Task: estimate the DFT-r2SCAN result for Pt$_8$Sb in I4/mmm, #139.
Answer: lattice constant a 8.427 Å, lattice constant c 4.001 Å, density 19.66 g/cm³, mean distance to the nearest neighbour 2.808 Å and shortest distance between two atoms 2.806 Å

Task: estimate the DFT-PBEsol result for a Tc-on-Re substitution in K$_4$Re$_2$OCl$_{10}$ in Fmmm, #69 (1 in 4) (remark: not the ground state).
Answer: lattice constant a 9.882 Å, lattice constant b 9.900 Å, lattice constant c 17.64 Å, mean distance from the doped site to its nearest neighbour 1.852 Å and change in volume per atom 0.003 %

Task: estimate the DFT-r2SCAN result for an In-on-Sn substitution in SrCaNi$_4$Sn$_2$ in P$\bar{6}$m2, #187 (1 in 8).
Answer: lattice constant a 4.340 Å, lattice constant c 10.13 Å, mean distance from the doped site to its 6 nearest neighbours 2.537 Å and change in volume per atom 0.179 %

Q: What does DFT-r2SCAN give for LaIrGe$_2$Si in I4mm, #107?
A: The lattice constant a is 4.413 Å and the lattice constant c is 9.938 Å.

Task: estimate the DFT-r2SCAN result for an Al-on-Ga substitution (8-fold site) in Ti$_4$VGa$_3$ in I4/mmm, #139 (1 in 12).
Answer: lattice constant a 4.385 Å, lattice constant c 12.79 Å, mean distance from the doped site to its 8 nearest neighbours 2.714 Å and change in volume per atom 0.245 %

Q: What does DFT-PBEsol give for a sheet of BiSb2GaSe6?
A: The lattice constant a is 4.005 Å, the lattice constant b is 6.797 Å and the height between the outermost atoms is 7.136 Å.

Q: What does DFT-r2SCAN give for an Al-on-Cr substitution in CrSnO$_2$ in P6$_3$/mmc, #194 (1 in 8)?
A: The lattice constant a is 3.046 Å, the lattice constant c is 13.09 Å, the mean distance from the doped site to its 6 nearest neighbours is 1.957 Å and the change in volume per atom is -0.840 %.

Task: estimate the DFT-r2SCAN result for ScPd$_8$ in C2/m, #12.
Answer: lattice constant a 9.233 Å, lattice constant b 8.356 Å, lattice constant c 3.930 Å, density 10.84 g/cm³, mean distance to the nearest neighbour 2.778 Å and mean distance from Sc to its 12 nearest neighbours 2.781 Å

Q: What does DFT-r2SCAN give for a Li-on-Pd substitution (site 1 of 2) in D022 NbPd$_3$ (6.67% Li)?
A: The lattice constant a is 3.917 Å, the lattice constant c is 7.914 Å, the mean distance from the doped site to its 12 nearest neighbours is 2.757 Å and the change in volume per atom is -0.560 %.

Task: estimate the DFT-r2SCAN result for a N-on-O substitution (next to 1 Ti and 2 W) in HfWTi$_2$O$_8$ in P$\bar{4}$m2, #115 (12.5% N).
Answer: lattice constant a 3.871 Å, lattice constant c 9.843 Å, mean distance from the doped site to its 3 nearest neighbours 1.973 Å and change in volume per atom 3.525 %

Q: What does DFT-r2SCAN give for Sc$_6$In$_2$O in Fm$\bar{3}$m, #225?
A: The lattice constant a is 8.975 Å.

Q: What does r2SCAN+D3(BJ) give for an I-on-Te substitution in Nb$_2$Te in P4/nmm, #129 (1 in 8)?
A: The lattice constant a is 3.473 Å, the lattice constant c is 10.69 Å, the mean distance from the doped site to its 5 nearest neighbours is 2.939 Å and the change in volume per atom is 0.807 %.

Task: estimate the DFT-r2SCAN result for zinc orthosilicate-II.
Answer: lattice constant a 7.021 Å and lattice constant c 6.454 Å
As measured, it has a = 7.007, c = 6.464 Å (diffraction structure refinement).

Task: estimate the DFT-r2SCAN result for Al substituting for Sn in LiNbOsSn in F-43m (25% Al).
Answer: lattice constant a 6.288 Å, mean distance from the doped site to its 8 nearest neighbours 2.663 Å and change in volume per atom -1.992 %

Task: estimate the DFT-r2SCAN result for Ga substituting for Pb (site 2 of 2) in Pb3O4 in Pbam (1 in 12).
Answer: lattice constant a 7.091 Å, lattice constant b 9.900 Å, lattice constant c 3.479 Å, mean distance from the doped site to its 6 nearest neighbours 2.320 Å and change in volume per atom 2.281 %

Q: What does DFT-r2SCAN give for BaHfS$_3$ (barium hafnium sulfide) in Cmcm, #63?
A: The lattice constant a is 5.010 Å, the lattice constant b is 14.18 Å and the lattice constant c is 7.424 Å.